Calculated properties

formula, space group, system, measured, functional, remark, result
ordered In0.4Ga0.2Al0.4P, Imm2, -, -, DFT-PBEsol, -, formation energy -0.4 eV per atom
GeZrO4, P2_1/m, under uniaxial strain of -1% in the [010] direction, -, DFT-PBE, -, lattice constant a 5.624 Å; lattice constant b 3.678 Å; lattice constant c 7.039 Å; density 5.307 g/cm³; mean distance to the nearest neighbour 1.858 Å; shortest distance from Zr to its first shell of neighbours 1.931 Å
zinc-blende AlP, F-43m, [110]–[001] shear strain: +1.12%, -, DFT (LDA), -, energy relative to the unstrained cell 0.488 meV/atom; shear stress 0.689 GPa
vanadium nickel silicide VNiSi, F-43m, -, -, DFT-PBEsol, -, formation energy -0.4 eV per atom
Mg2HfGeO6, R3, -, -, TASK, -, electron effective mass 0.89 electron masses
gallium nitride GaN, P6_3/mmc, -, GaN (P63mc): volume 11.52 Å³/atom (diffraction), DFT (LDA), -, volume 15 Å³ per atom
cesium yttrium oxide CsYO2, P6_3/mmc, at 3 GPa, -, DFT-PBEsol, -, volume 17 Å³ per atom
ScGaO3, R3c, -2% uniaxial strain along [0001], -, GLLB-SC, -, calculated band gap 6.5 eV
erlichmanite (OsS2), -, -, -, vdW-DF, -, bulk modulus 165 GPa
Ga2AlN2P, P3m1, -, -, WC, doubtful: it includes the strain energy of another functional's geometry, formation energy -0.6 eV per atom
ordered Hg0.5Cd0.5S0.75Se0.25, P3m1, "-1.5% biaxial strain parallel to (11-20), zero out-of-plane strain", -, DFT (LDA), -, "energy relative to the unstrained cell 5.063 meV/atom; mean in-plane stress, positive in tension -2.184 GPa"
strontium copper oxide SrCu2O3, Cmmm, -, -, DFT (LDA), -, volume 13 Å³ per atom